Calculated properties

* SrNi3B (space group Imma): HSE06 volume 15 Å³ per atom
* Ag$_2$MgSiSeTe$_3$ (space group Cm, no. 8): HSE06 volume 30 Å³ per atom
* Co3NiCu2 (space group P4mm): EAM (force field) volume 11 Å³ per atom
* MnAu2Sn (space group Fm-3m): PET-OMat-S (machine-learned potential) volume 19 Å³ per atom
* Y4N3 (space group R-3m): PET-OMat-S (machine-learned potential) volume 17 Å³ per atom
* iridium boride (Ir$_2$B$_3$) (space group P6$_3$/mmc, no. 194): r2SCAN volume 10 Å³ per atom
* silver indium selenide (AgInSe$_2$) (space group P4$_2$/m, no. 84), uniaxial strain ε = +0.5% along [100]: r2SCAN volume 34 Å³ per atom [experiment: unstrained AgInSe2 (I-42d): volume = 27.27 Å³/atom (diffraction)]
* C$_2$H$_6$Cd (space group P2$_1$/c, no. 14): rev-vdW-DF2 volume 11 Å³ per atom [experiment: volume = 11.16 Å³/atom (150 K, diffraction)]